DFT results

rhombohedral K2B2VO6 (R-3m)
functional: PBE+U
lattice constant a: 5.169 Å
lattice constant c: 17.48 Å

rhombohedral ordered AlP0.2As0.8 (R3m), +1% biaxial strain parallel to (0001)
functional: GGA-PBEsol
lattice constant a: 4.027 Å
lattice constant c: 48.56 Å
density: 3.400 g/cm³
mean distance to the nearest neighbour: 2.440 Å
shortest distance from As to its first shell of neighbours: 2.459 Å
longest distance from As to its first shell of neighbours: 2.465 Å

monoclinic GeSi2N4 (Pm), +1.5% biaxial strain parallel to (100)
functional: MACE-MPA-0 (machine-learned potential)
energy relative to the unstrained cell: 6.063 meV/atom
mean in-plane stress, positive in tension: 5.649 GPa

tetragonal CoFeB2 (I-4m2)
functional: PET-OMat-S (machine-learned potential)
shear modulus (Hill average): 146.4 GPa
Young's modulus (Hill average): 371.6 GPa
elastic constant C11: 390.6 GPa
elastic constant C12: 204.6 GPa
elastic constant C13: 182.7 GPa
elastic constant C33: 506.2 GPa

hexagonal ScYO3 (P63/mmc), +0.8% uniaxial deformation along [1-100]
functional: GGA-PBE
lattice constant a: 3.601 Å
lattice constant c: 12.36 Å
density: 4.376 g/cm³
mean distance to the nearest neighbour: 2.119 Å
shortest distance from O to its first shell of neighbours: 2.071 Å
longest distance from O to its first shell of neighbours: 2.316 Å
observed: unstrained ScYO3 (perovskite, Pnma): density 4.931 g/cm³ (from unit-cell volume)

Sr3ZrTi2O9 (P-3m1)
functional: rigid-ion Morse (force field)
lowest optical phonon at the zone centre (negative if imaginary): 109.1 cm⁻¹

trigonal ordered In0.5Al0.5N (P3m1), lattice fixed to that of InGaN2
functional: GGA-PBEsol
electron effective mass: 0.13 m_e

anti-ThCr2Si2-type BiEr2O2 (I4/mmm), 12 GPa
functional: GGA-PBEsol
lattice constant a: 3.681 Å
lattice constant c: 12.54 Å
density: 11.25 g/cm³
mean distance to the nearest neighbour: 2.378 Å
shortest distance from O to its first shell of neighbours: 2.147 Å
longest distance from O to its first shell of neighbours: 2.147 Å
observed: BiEr2O2 (I4/mmm) at ambient pressure: a = 3.845 Å (powder)

monoclinic MoTaC2 (C2/m)
functional: GGA-PBE
density: 11.51 g/cm³
mean distance to the nearest neighbour: 2.157 Å
lattice constant a: 10.39 Å
lattice constant b: 3.124 Å
lattice constant c: 8.830 Å
β of the conventional cell: 114.8 °

GeS, freestanding sheet, -1% in-plane biaxial strain
functional: HSE06@PBE
ionization potential: 5.3 eV

Cs2CrVF10 (Pmc21)
functional: PBE+U
largest spin moment on one atom: 2.020 μB

tetragonal TaYO4 (P-4m2), 4.5 GPa
functional: GGA-PBEsol
volume: 11 Å³/atom
observed: TaYO4 (P2/c) at ambient pressure: volume 12.25 Å³/atom (diffraction)

tetragonal TiBaO3
functional: RPBE
volume: 14 Å³/atom
observed: volume 12.85 Å³/atom (diffraction)

orthorhombic PtSi
functional: DFT-LDA
density of states within about 0.2 eV of the Fermi level: 0.231 states/eV per atom

ZnTe
functional: GLLB-SC
calculated smallest direct gap: 1.761 eV
observed: band gap 2.28 eV (cubic, 300 K, direct)

BiInSe3, sheet
functional: TPSS
remark: doubtful
electron affinity: 4.5 eV

hexagonal Ni2Th (P6/mmm)
functional: r²SCAN+rVV10
density of states within about 0.2 eV of the Fermi level: 1.085 states/eV per atom
mean Fermi velocity: 3.027 10⁵ m/s

trigonal ordered MgS0.5Se0.5 (P3m1)
functional: mBJ
remark: doubtful
hole mass (harmonic mean over directions): 0.867 m_e

monoclinic Ni2CoRuSi8 (Cm), +1% uniaxial deformation along [100]
functional: GGA-PBEsol
volume: 13 Å³/atom

NbSe2, freestanding sheet
functional: GGA-PBE
remark: doubtful: it includes the strain energy of another functional's geometry
formation energy: -0.9 eV/atom

orthorhombic GeSi8C (Imm2)
functional: GGA-PBE
remark: doubtful
shear modulus (Hill average): 62.48 GPa
Young's modulus (Hill average): 153.9 GPa
Poisson's ratio (Hill average): 0.232
Vickers hardness (empirical estimate): 9.434 GPa
longitudinal speed of sound in a polycrystal: 8.011 km/s
transverse speed of sound in a polycrystal: 4.732 km/s

trigonal Ge3Si2C (P3m1)
functional: MACE-MPA-0 (machine-learned potential)
elastic constant C44: 34.84 GPa
Poisson's ratio (Hill average): 0.320
Vickers hardness (empirical estimate): 5.193 GPa
longitudinal speed of sound in a polycrystal: 5.491 km/s
transverse speed of sound in a polycrystal: 2.826 km/s
elastic Debye temperature: 357.0 K

tetragonal Cu2LaBaO6 (P4/mmm)
functional: AM05
remark: doubtful
density of states within about 0.2 eV of the Fermi level: 0.423 states/eV per atom

Zr3Si2O10 (C2/m)
functional: GGA-PBEsol
volume: 12 Å³/atom

orthorhombic HgNb (Pmma), lattice fixed to that of NbRh
functional: r2SCAN meta-GGA
calculated band gap: 0.0 eV

Ga5InN6 (P4/mmm)
functional: GGA-PBEsol
volume: 10 Å³/atom

monoclinic AlSc3Y2N6 (Cm)
functional: PET-OMAD-S (machine-learned potential)
remark: without LO-TO splitting
highest zone-center phonon: 691 cm-1

orthorhombic GaCuO2 (Cmc21)
functional: r²SCAN+rVV10
remark: doubtful
density of states within about 0.2 eV of the Fermi level: 0.100 states/eV per atom

Pb2ScTe3F (I4mm), at 3 GPa
functional: GGA-PBE
calculated smallest direct gap: 0.672 eV

tetragonal NiCoSi4 (P4/mmm), +0.75% uniaxial deformation along [100]
functional: GFN1-xTB (tight binding)
energy relative to the unstrained cell: 0.258 meV/atom
uniaxial stress, positive in tension: 0.871 GPa

NiWO4 (P2/c), -2.4% uniaxial strain along [001]
functional: r2SCAN meta-GGA
longest distance from O to its first shell of neighbours: 2.124 Å
mean transverse strain: 0.768 %

tetragonal Ru4NbTaTi2 (P4/mmm), ε_biax = +2.4% in the (001) plane, all other strains zero
functional: GGA-PBE
calculated band gap: 0.0 eV